Computed values

[GGA-PBEsol] tetragonal Ga3BN2P2 (space group P-4m2, No. 115) (remark: without LO-TO splitting): highest-frequency Γ mode without LO–TO splitting = 709 cm-1
[CHGNet 0.3.0 (machine-learned potential)] cubic Na2Rh (space group Fm-3m, No. 225), pressure: 3 GPa (remark: without LO-TO splitting): highest-frequency Γ mode without LO–TO splitting = 189 cm-1
[r²SCAN] tetragonal ScCuOTe (space group P4/nmm, No. 129) (remark: without LO-TO splitting): highest-frequency Γ mode without LO–TO splitting = 521 cm-1
[GGA-PBEsol] NiAs-type SnCu, sheared by +3% between the [0001] and [11-20] axes (remark: without LO-TO splitting): highest-frequency Γ mode without LO–TO splitting = 236 cm-1
[r²SCAN+D4] tetragonal cadmium gallium oxide (space group P-42m, No. 111), ε_biax = +2.4% in the (001) plane, all other strains zero (remark: without LO-TO splitting): highest-frequency Γ mode without LO–TO splitting = 667 cm-1
[GGA-PBEsol] trigonal CaMg2Sb2 (space group P-3m1, No. 164), ε_biax = +3% in the (0001) plane (remark: without LO-TO splitting): highest-frequency Γ mode without LO–TO splitting = 237 cm-1
[vdW-DF3-opt1] rhombohedral S (space group R-3), at 0.5 GPa (remark: without LO-TO splitting): highest-frequency Γ mode without LO–TO splitting = 434 cm-1 [experiment: S (R-3) at ambient pressure: highest zone-centre phonon = 471 cm⁻¹ (183 K, Raman)]
[GGA-PBEsol] Sc6Sb2PS3 (space group C2/m), on the lattice of Sc6As2PS3 (remark: without LO-TO splitting): highest-frequency Γ mode without LO–TO splitting = 368 cm-1
[r²SCAN] monoclinic Cs2MoO2S2 (space group C2/c, No. 15), ε_biax = -3.6% in the (001) plane (remark: without LO-TO splitting): highest-frequency Γ mode without LO–TO splitting = 887 cm-1
[PET-OMat-S (machine-learned potential)] orthorhombic Ba3Ca (space group Cmmm, No. 65) (remark: without LO-TO splitting): highest-frequency Γ mode without LO–TO splitting = 114 cm-1
[MACE-MPA-0 (machine-learned potential)] Cd4ZnSSe4 (space group R3m) (remark: without LO-TO splitting): highest-frequency Γ mode without LO–TO splitting = 260 cm-1
[HSE] tetragonal AgCu5 (space group P4/mmm, No. 123) (remark: without LO-TO splitting): highest-frequency Γ mode without LO–TO splitting = 223 cm-1
[DFT-LDA] trigonal HfSn2S6 (space group P-31m, No. 162) (remark: without LO-TO splitting): highest-frequency Γ mode without LO–TO splitting = 332 cm-1
[r²SCAN] delafossite copper indium oxide (space group R-3m, No. 166), +0.75% strain applied along the [11-20] axis (remark: without LO-TO splitting): highest-frequency Γ mode without LO–TO splitting = 670 cm-1 [experiment: unstrained CuInO2 (3-layer polytype, R-3m): highest zone-centre phonon = 678 cm⁻¹ (powder, Raman)]
[HSE] LaPdAs (space group I41md) (remark: without LO-TO splitting): highest-frequency Γ mode without LO–TO splitting = 231 cm-1
[PET-OMAD-S (machine-learned potential)] rhombohedral SnGeSSe (space group R3m, No. 160) (remark: without LO-TO splitting): highest-frequency Γ mode without LO–TO splitting = 220 cm-1
[GGA-PBEsol] tetragonal Zr4Al (space group I4/m, No. 87) (remark: without LO-TO splitting): highest-frequency Γ mode without LO–TO splitting = 249 cm-1
[GGA-PBEsol] monoclinic In4AsPSb2 (space group Cm, No. 8) (remark: without LO-TO splitting): highest-frequency Γ mode without LO–TO splitting = 299 cm-1
[GGA-PBEsol] trigonal NbMoSi2 (space group P3m1, No. 156) (remark: without LO-TO splitting): highest-frequency Γ mode without LO–TO splitting = 444 cm-1
[PET-OMat-S (machine-learned potential)] tetragonal K3In2Br5 (space group I4/mmm, No. 139), sheared by +2.25% between the [110] and [001] axes (remark: without LO-TO splitting): highest-frequency Γ mode without LO–TO splitting = 127 cm-1
[PET-OMat-S (machine-learned potential)] MgIrSb (space group F-43m) (remark: without LO-TO splitting): highest-frequency Γ mode without LO–TO splitting = 262 cm-1
[GGA-PBEsol] monoclinic Nb2Se5 (space group C2/m, No. 12) (remark: without LO-TO splitting): highest-frequency Γ mode without LO–TO splitting = 359 cm-1
[r²SCAN] orthorhombic Sc2SSe2 (space group Immm, No. 71) (remark: without LO-TO splitting): highest-frequency Γ mode without LO–TO splitting = 296 cm-1
[HSE] tetragonal TaVWRu (space group P4mm, No. 99), -3% strain applied along the [110] axis (remark: without LO-TO splitting): highest-frequency Γ mode without LO–TO splitting = 322 cm-1